Calculated properties

| compound | symmetry | case | method | remark | result | expt. |
|---|---|---|---|---|---|---|
| PbBr$_2$ | P4$_2$/mnm | +0.5% (001) biaxial strain | DFT-PBE | - | directional harmonic mean hole mass ⟨1/m$_h$*⟩⁻¹ 0.916 m₀ | - |
| SnHfS$_2$Se$_2$ | Pm | - | PBE+D3(BJ) | - | d$_{min}$(Se–first shell) 2.682 angstrom; maximum distance from Se to its first-shell neighbors 2.729 angstrom | - |
| AuSbTe$_2$ | R-3m | - | DFT-PBE | - | N(E$_F$) 0.373 states/eV per atom | - |
| Li6Mn2O7 | C2/m | - | PBE+U | - | a-axis lattice constant 9.746 angstrom; b-axis length 5.769 angstrom; lattice parameter c 5.027 angstrom; conventional unit cell angle β 111.4 deg | - |
| ordered Ga$_{0.25}$In$_{0.25}$Al$_{0.5}$N | P4/mmm | at 2 gigapascals | PBE+D3 | - | computed min. direct gap 2.396 eV | - |
| ordered Ga$_{0.5}$Al$_{0.5}$N | P3m1 | P3m1 ordering, 33% unlike pairs | r²SCAN+D3(BJ) | doubtful: it includes the strain energy of another functional's geometry | total energy with respect to the P3m1 configuration with 17% unlike-atom pairs 0.629 meV atom⁻¹ | - |
| ordered Hg$_{0.5}$Zn$_{0.5}$Se | R3m | - | r²SCAN+D3(BJ) | - | energy relative to the P-3m1 phase -127.2 meV atom⁻¹ | - |
| RuLiN | P6$_3$mc | - | SevenNet-0 (machine-learned potential) | without LO-TO splitting | highest Γ-point phonon frequency 400 1/cm | - |
| CrMoN2 | P3m1 | -0.5% biaxial strain in the (0001) plane | DFT-PBEsol | - | out-of-plane strain ε$_⊥$ for the (0001) orientation 0.255 % | - |
| AlB$_2$N$_2$Sb | Cm | - | rVV10 | - | volume per atom 16 A^3/atom | - |
| V$_2$CaP$_4$O$_{14}$ | P-1 | - | PBE+U | - | net magnetic moment μ 0.2 μB per atom | - |
| Bi$_2$ZnSr$_2$ | Ibam | - | RPBE | - | near-Fermi-level density of states (DOS, window half-width ≈ 0.2 eV) 0.075 states/eV per atom | - |
| NbTaC | P2/m | -0.5% (001) biaxial strain | DFT-PBEsol | - | volume per atom 14 A^3/atom | - |
| 2H-CuInO$_2$ | P6$_3$/mmc | at 3 gigapascals | DFT-PBE | - | volume per atom 14 A^3/atom | CuInO2 (R-3m) at ambient pressure: volume 13.60 Å³/atom (diffraction) |
| BiAgO$_2$ | Pmc2$_1$ | -2% (001) biaxial strain | DFT-PBE | - | maximum distance from Ag to its first-shell neighbors 2.553 angstrom | - |
| YNi2Si2 | I4/mmm | +2% uniaxial strain along [001] | DFT-PBEsol | - | near-Fermi-level density of states (DOS, window half-width ≈ 0.2 eV) 0.668 states/eV per atom; strain energy 3.030 meV atom⁻¹; σ (uniaxial, tension positive) 2.922 GPa | - |
| ordered GaAs$_{0.25}$Sb$_{0.75}$ | P-43m | - | DFT-PBE | - | arithmetic mean of the Voigt and Reuss shear moduli 29.50 GPa; VRH Young's modulus 72.54 GPa; second-order elastic constant C$_{11}$ 70.41 GPa; second-order elastic constant C$_{12}$ 31.84 GPa; second-order elastic constant C$_{44}$ 39.22 GPa | - |
| BaAuBi | P63/mmc | - | DFT-PBEsol | - | volume per atom 32 A^3/atom | volume 31.84 Å³/atom (diffraction) |
| FeCoMn2 | F-43m | - | DFT (r2SCAN) | - | near-Fermi-level density of states (DOS, window half-width ≈ 0.2 eV) 0.779 states/eV per atom; average v$_F$ 3.171 10⁵ m/s; spin polarization P close to the Fermi level -60.66 %; largest atomic spin magnetic moment 3.708 μ_B | - |
| rock-salt PbTe | - | +0.5% (001) biaxial strain | GFN1-xTB (tight binding) | - | volume per atom 30 A^3/atom | unstrained PbTe (Fm-3m): volume 33.61 Å³/atom (298 K, diffraction) |
| YDy | P-6m2 | uniaxially strained by +1.6% along [0001] | PET-OMat-S (machine-learned potential) | - | volume per atom 33 A^3/atom | - |
| Li$_3$PO$_4$ | Pnma | - | PBEsol+D3 | - | computed bandgap energy 5.8 eV | optical gap 8.37 eV (single crystal, 78 K, optical absorption edge at K = 100 cm-1) |
| ordered Hf$_{0.5}$Zr$_{0.5}$O$_2$ | P2$_1$/c | - | DFT-PBE | - | heat of formation -3.4 eV per atom | - |
| TaWS3Se | - | sheet | RPBE | doubtful | electron work function 5.5 eV | - |